Computed values

Na2Hg2O2ICl (Pmma) by GGA-PBE → volume 25.0 Å³/atom
ZnZrF6 (Fm-3m) by GGA-PBE → volume 16.9 Å³/atom
Li-Sr-Rh compound LiSr2Rh (Fm-3m) by r²SCAN → volume 26.9 Å³/atom
strontium manganese oxide (Sr3Mn2O8) (R-3m) by r²SCAN → volume 13.7 Å³/atom
silver(II) fluoride (Pbca) by HSE → volume 14.7 Å³/atom; vs measured: volume = 13.59 Å³/atom (diffraction)
K2MnP2O7 (P-421m) by r2SCAN+U → volume 15.3 Å³/atom
manganese silicon nitride (P-4m2) by r2SCAN+rVV10 → volume 10.3 Å³/atom; vs measured: MnSiN2 (Pna21): volume = 10.83 Å³/atom (diffraction)
LiNbO3 (C2/m) by r²SCAN → volume 17.3 Å³/atom; vs measured: LiNbO3 (R3c): volume = 10.55 Å³/atom (diffraction)
ThCl2F2 (Immm) by r2SCAN+rVV10 → volume 21.5 Å³/atom
Lu2TeI2 (P-3m1) by r2SCAN+rVV10 → volume 32.1 Å³/atom
silver gold fluoride (AgAuF8) (C2/c) by GGA-PBE → volume 16.3 Å³/atom
NaBrO4 (I4_1/a) by r²SCAN → volume 13.4 Å³/atom
Cs5GdS4 (P42mc) by GGA-PBE → volume 46.3 Å³/atom
Mg-Zr-In compound MgZr2In5 (I4/mmm) by r²SCAN → volume 21.9 Å³/atom
Mg2Ta2Ru3Pt (P42/mcm) by GGA-PBE → volume 15.6 Å³/atom
lithium carbonate (Cc) by r2SCAN0 → volume 9.1 Å³/atom; vs measured: Li2CO3 (C2/c): volume = 9.73 Å³/atom (diffraction)
Nb5Ir13Pd2 (I4/mmm) by r²SCAN → volume 14.9 Å³/atom
kyawthuite (bismuth antimonate) by r2SCANh → volume 13.0 Å³/atom; vs measured: volume = 12.86 Å³/atom (293 K, diffraction)
sodium tantalate (R-3c) by r²SCAN → volume 11.8 Å³/atom; vs measured: NaTaO3 (Pnma): volume = 11.74 Å³/atom (diffraction)
samarium molybdenum telluride (Sm6MoTe2) (P-62m) by r²SCAN → volume 29.0 Å³/atom
Ti3TaNb4 (Im-3m) by GGA-PBE → volume 17.7 Å³/atom
GdMg3Rh5B (P2/m) by r²SCAN → volume 15.0 Å³/atom
barium chromium rhenium oxide (BaCrReO6) (F-43m) by r2SCAN+U → volume 12.9 Å³/atom
CsFe2TeSe2 (Cmcm) by r2SCANh → volume 31.2 Å³/atom
hafnium dodecaboride (Fm-3m) by r²SCAN → volume 7.7 Å³/atom
lanthanum technetium oxide (La2TcO4) (I4/mmm) by r2SCAN+rVV10 → volume 15.0 Å³/atom
Ni-Ga compound Ni4Ga5 (C2/m) by GGA-PBE → volume 13.3 Å³/atom
Li-Sr-Bi compound Li4SrBi2 (R-3m) by GGA-PBE → volume 24.8 Å³/atom
potassium ruthenium beryllium phosphide (K2Ru3BeP4) (C222) by r2SCAN+rVV10 → volume 19.4 Å³/atom
cesium chromium vanadium fluoride (CsCrVF6) (Imma) by r2SCAN+U → volume 15.8 Å³/atom
cubic barium fluoride (Fm-3m) by GGA-PBE → volume 20.3 Å³/atom; vs measured: volume = 19.86 Å³/atom (diffraction)
Sc-Cu-Au-In compound Sc3CuAu2In3 (P-62m) by r²SCAN → volume 19.6 Å³/atom